DFT results

When Mo3Ni (Pm-3n) is calculated with DFT (r2SCAN), the average volume per atom is 14 Å³ per atom. When Ga2SiTe (I-42d) (uniaxial strain ∥ [001]: -1%) is calculated with PBEsol+D3, the theoretical minimum direct band gap is 0.900 eV. When Au2SnInSb (P3m1) is calculated with hybrid DFT (HSE06) (remark: doubtful: it relaxed to a cell whose proportions differ from the given one's by over 8%), the E_f is -0.1 eV atom⁻¹. We ran rMGGAC on CaBiO2I (I4mm) (on the lattice of PbBiO2I) and found that its median of the energy distribution of optical transitions is 7.026 eV. When HfNb (Fd-3m) is calculated with DFT (r2SCAN), the average volume per atom is 20 Å³ per atom. When Pd5In (P-62m) (lattice parameters set to Ag5In values) is calculated with DFT (r2SCAN), the ρ0λ along c is 16.77 10⁻¹⁶ Ω m². We ran DFT (PBEsol) on 15R-ZnS (uniaxial strain ∥ [11-20]: +3.6%) (remark: without LO-TO splitting) and found that its highest optical phonon frequency at Γ is 334 cm⁻¹. Measurements on unstrained ZnS (F-43m) find a highest zone-centre phonon of 277 cm⁻¹ (Raman scattering at room temperature). We ran DFT (PBEsol) on AgAlSe2 (P3m1) (uniaxial strain ∥ [1-100]: +1.5%) and found that its min. optical phonon freq. at Γ (imag. as negative) is 50.96 cm⁻¹.